NdZn5 (P6/mmm): calculated and measured properties

### Volume
| source | value | notes |
|---|---|---|
| DFT-r2SCAN | 17.23 Å³/atom | calculated |
| expt. | 17.88 Å³/atom | diffraction |